Calculations on SrTiCl6 [P1] with HSE06 yield a theoretical min. direct gap of 3.45 eV. With HSE06, we obtain for LiNbO3-type ZnSnO3 [R3c] a theoretical min. direct gap of 3.15 eV. Measurements on it find a band gap of 3.4 eV. Calculations on 2H-CuAlO2 [P63/mmc] with HSE06 yield a theoretical min. direct gap of 3.94 eV. Calculations on Bi2GeTe4 [R-3m] with HSE06 yield a theoretical min. direct gap of 0.90 eV. Experiment gives Bi2GeTe4 (R-3m) a band gap of 0.18 eV. Calculations on half-Heusler YPdBi with HSE06 yield a theoretical min. direct gap of 0.42 eV. Measurements on it find a band gap of 0.1 eV (4.6 K, scanning tunnelling spectroscopy). With HSE06, we obtain for Tl2Mg(CO3)2 [R-3m] a theoretical min. direct gap of 4.48 eV, a density of 5.31 g/cc and an E_hull (compound itself excluded from the hull) of 7 meV atom⁻¹. Calculations on RbBS2 [R3m] with HSE06 yield a theoretical min. direct gap of 3.89 eV. With HSE06, we obtain for layered hexagonal AlN [P63/mmc] a theoretical min. direct gap of 4.77 eV. Measurements on AlN (F-43m) find a smallest direct gap of 5.93 eV (film, spectroscopic ellipsometry). Calculations on HfTiO4 [P2/c] with HSE06 yield a theoretical min. direct gap of 5.04 eV. Calculations on LiI3 [P42/m] with HSE06 yield a theoretical min. direct gap of 2.30 eV. With r2SCAN, we obtain for Li8Sr2Cu3N5 [Cmmm] a theoretical min. direct gap of 0.33 eV. With HSE06, we obtain for RbNa(BH4)2 [R-3m] a theoretical min. direct gap of 7.25 eV. With HSE06, we obtain for KHgScS3 [P21/m] a theoretical min. direct gap of 2.98 eV. Calculations on Sc2Te3 [Immm] with HSE06 yield a theoretical min. direct gap of 1.33 eV. With HSE06, we obtain for Rb2CdF4 [I4/mmm] a theoretical min. direct gap of 7.10 eV. With HSE06, we obtain for La2SnSe4 [I212121] a theoretical min. direct gap of 2.38 eV and a theoretical electronic band gap Eg with SOC included of 1.96 eV. Calculations on Ba2MgF6 [I4/mmm] with HSE06 yield a theoretical min. direct gap of 9.02 eV. Calculations on KNaMg2H6 [Fm-3m] with HSE06 yield a theoretical min. direct gap of 4.25 eV. Calculations on Cs4Te2Se3S [P21/m] with r2SCAN+rVV10 yield a theoretical min. direct gap of 1.16 eV. Calculations on alpha-As2Te3 [C2/m] with r2SCAN+D4 yield a theoretical min. direct gap of 0.65 eV. Experiment gives it a band gap of 0.46 eV (alpha, monoclinic). With r2SCAN+U, we obtain for rocksalt CoO [Fm-3m] a theoretical min. direct gap of 3.13 eV. With HSE06, we obtain for PtBrCl2 [C2/m] a theoretical min. direct gap of 1.70 eV. Calculations on AgIn2PS2 [I-4m2] with HSE06 yield a theoretical min. direct gap of 1.19 eV. With HSE06, we obtain for Cs2SnAs2 [Ibam] a theoretical min. direct gap of 2.01 eV.